{"compound": "Pd12P2H5", "space_group": "Pmm2", "method": "r2SCAN", "heat of formation [eV atom⁻¹]": -0.3}
{"compound": "K₃O₁₄V₅", "space_group": "#157", "method": "r2SCAN+rVV10", "atomic volume [Å³ per atom]": 14, "expt.": "volume = 14.72 Å³/atom (100 K, diffraction)"}
{"compound": "Al₂CaSb₂", "space_group": "#166", "method": "r2SCAN+rVV10", "shear modulus [GPa]": 31, "Young modulus [GPa]": 78}
{"compound": "ordered Mg₀.₅Cd₀.₅Se₂", "space_group": "#14", "system": "temperature: 600, bands: hse06, carriers: holes, doping: 19", "method": "strained cells' stresses (r2SCAN+rVV10)", "longitudinal elastic constant supplied to AMSET [GPa]": 97}
{"compound": "OsRh3In4", "space_group": "Im-3m", "method": "r2SCAN+rVV10", "density [g/cm³]": 12.21, "signed distance to the hull of all other phases (positive above) [meV atom⁻¹]": 129, "cohesion energy [eV atom⁻¹]": 4.89, "density of states at the Fermi level [per eV per atom]": 0.18}
{"compound": "BaMg3AgIn", "space_group": "P-6m2", "method": "r2SCAN", "heat of formation [eV atom⁻¹]": -0.2}
{"compound": "La₂O₁₁Ti₄", "space_group": "#4", "system": "gap: HSE06, wavelength: 589, thickness: 500", "method": "r2SCAN with independent particles and HSE06's gap, at 589 nm", "n at 589 nm (for ħω < direct Eg)": 2.43, "birefringence Δn at 589 nm for a photon energy below the direct gap": 0.148}
{"compound": "Co₃Cu₁₃InMg₆O₂₆Sb₃", "space_group": "#146", "method": "r2SCAN+U", "net magnetic moment μ [μ_B/atom]": 0.0}